Computed values

- chalcopyrite silver gallium diselenide: PBEsol on HSE06 bands+SOC isotropically averaged electron mobility μ$_e$ at 300 K 967.3 cm²/(V s), basal-plane electron mobility at 300 K 938.4 cm²/(V s), mobility of electrons parallel to the c axis at T = 300 K 1025 cm²/(V s), directionally averaged hole mobility at 300 K 93.19 cm²/(V s), in-plane (ab) hole mobility at 300 K 75.11 cm²/(V s), 300 K hole mobility along the crystallographic c axis 129.3 cm²/(V s)
- Ta$_7$In (Fm-3m, No. 225): PET-MAD-S 1.6 (machine-learned potential) formation energy per atom 0.1 eV per atom
- RbKBaSrCl$_6$ (R3, No. 146): r²SCAN volume per atom 36 Å³/atom
- PdSn2 (Fm-3m): LDA electronic DOS in a window of about ±0.2 eV centered on the Fermi energy 0.377 states/eV per atom, average band velocity magnitude at E$_F$ 9.715 10⁵ m/s, Hill shear modulus 23.96 GPa, VRH-averaged elastic modulus E 66.63 GPa, elastic constant C$_{11}$ 137.7 GPa, elastic constant C$_{12}$ 83.10 GPa
- LiTa2NbO8 (C2): HSE06 calculated band gap E$_g$ 4.8 eV
- ScGe$_2$ (scandium digermanide) (Cmcm, No. 63), under uniaxial strain of +2.4% in the [001] direction: LDA electronic DOS in a window of about ±0.2 eV centered on the Fermi energy 0.367 states/eV per atom, strain energy E$_s$ 5.155 meV/atom, uniaxial normal stress (compression negative) 3.970 GPa
- Sc$_2$InAlN$_4$ (P3m1, No. 156), using the Sc$_2$GaAlN$_4$ cell parameters: HSE06 mean nearest-neighbor separation 1.974 Å, avg. NN distance at the In site (4 neighbors) 2.085 Å
- HfSnPtSe$_6$ (R3, No. 146), external pressure of 3 GPa: HSE06+D3(BJ) softest optical mode frequency at q = 0 (negative if unstable) 20.26 1/cm
- ZrGeS2Se2 (P-3m1): rVV10 volume per atom 24 Å³/atom
- zinc-blende boron monophosphide (F-43m, No. 216), under biaxial strain of -2.4% in the (111) plane: DD-RSH-CAM calculated band gap E$_g$ 1.7 eV [experimental value: unstrained BP (adamantine, F-43m): band gap = 2.0 eV (300 K)]
- MgCd$_3$Se$_2$Te$_2$ (Amm2, No. 38): PBEsol calculated band gap E$_g$ 0.7 eV
- InAlSe$_2$ (Cc, No. 9): PBEsol K$_0$ 26 GPa
- PbCd$_5$Te$_6$ (R3, No. 146): PBEsol harmonic mean of the directional hole effective masses 0.668 mₑ, Hill shear modulus 7.54 GPa, VRH-averaged elastic modulus E 21.10 GPa, elastic constant C$_{11}$ 49.28 GPa, elastic constant C$_{12}$ 33.91 GPa
- Au$_3$AgCu$_2$ (P4/mmm, No. 123): PBEsol bulk resistivity at room temperature 3 uOhm cm
- YCu$_2$Zn$_3$ (P6/mmm, No. 191): WC electronic DOS in a window of about ±0.2 eV centered on the Fermi energy 0.473 states/eV per atom
- Na$_2$LiMoF$_6$ (Fm-3m, No. 225): r²SCAN (remark: without LO-TO splitting) ω$_{max}$(Γ) 594 1/cm
- Al$_8$P$_5$Sb$_3$ (Pm, No. 6), under biaxial strain of +2.25% in the (010) plane: PBEsol calculated direct gap E$_g$,dir 0.408 eV
- orthorhombic lanthanum orthotantalate: PBEsol volume per atom 13 Å³/atom [experimental value: volume = 13.61 Å³/atom (diffraction)]
- Mg$_2$LuZn$_4$ (I4/mmm, No. 139): r²SCAN ρ$_{calc}$ 6.493 g/cm3, mean nearest-neighbor separation 2.659 Å, unit cell dimension a 6.735 Å, lattice constant c 5.470 Å, avg. NN distance at the Lu site (20 neighbors) 3.356 Å
- PbGe (Cm, No. 8): HSE03 calculated band gap E$_g$ 0.0 eV
- hexagonal Ge$_2$Bi$_2$Te$_5$ (P-3m1, No. 164): HISS calculated band gap E$_g$ 1.1 eV
- HfNbPtSe$_6$ (P3m1, No. 156): r²SCAN calculated band gap E$_g$ 0.0 eV
- CoAl$_5$ (I4/mcm, No. 140): r²SCAN formation energy per atom -0.2 eV per atom
- ZnRuGa (Pmmm): r²SCAN bulk resistivity at room temperature 8 uOhm cm
- IrPdGe (P-62m, No. 189): PBEsol electronic DOS in a window of about ±0.2 eV centered on the Fermi energy 0.656 states/eV per atom, Hill shear modulus 52.65 GPa, VRH-averaged elastic modulus E 146.2 GPa, elastic constant C$_{11}$ 300.6 GPa, elastic constant C$_{12}$ 223.0 GPa, elastic constant C$_{13}$ 176.5 GPa
- MgHgS$_2$ (P-4m2, No. 115), external pressure of 1 GPa: PBEsol softest optical mode frequency at q = 0 (negative if unstable) 50.09 1/cm, mean phonon thermal conductivity κ$_{ph}$ at a temperature of 300 K 2.637 W/(m·K), κ$_{lat}$ ⊥ c at 300 K 3.151 W/(m·K), c-axis lattice thermal conductivity at 300 K 1.608 W/(m·K), κ$_l$,avg (300 K, no isotope scattering) 2.664 W/(m·K)
- MgZn2O3 (Cmc21): PBEsol (remark: without LO-TO splitting) ω$_{max}$(Γ) 537 1/cm
- PtNO$_2$F$_6$ (Cmmm, No. 65), external pressure of 1 GPa: r²SCAN electronic DOS in a window of about ±0.2 eV centered on the Fermi energy 0.519 states/eV per atom, spin polarization ratio near the Fermi energy -93.67 %, largest atomic spin magnetic moment 0.421 μB
- Fe$_2$P$_2$O$_7$ (iron(II) pyrophosphate) (C2/m, No. 12): r²SCAN net magnetic moment μ 0.7 μ_B/atom
- BeZn$_4$SeTe$_4$ (Imm2, No. 44), under biaxial strain of +1.5% in the (001) plane: r²SCAN static dielectric constant κ 11
- MgHg$_4$S$_4$Se (R3m, No. 160), under biaxial strain of +1.6% in the (0001) plane: r2SCAN+D3(BJ) volume per atom 26 Å³/atom
- BaTiPb$_2$O$_6$ (P4mm, No. 99): r²SCAN (remark: without LO-TO splitting) ω$_{max}$(Γ) 791 1/cm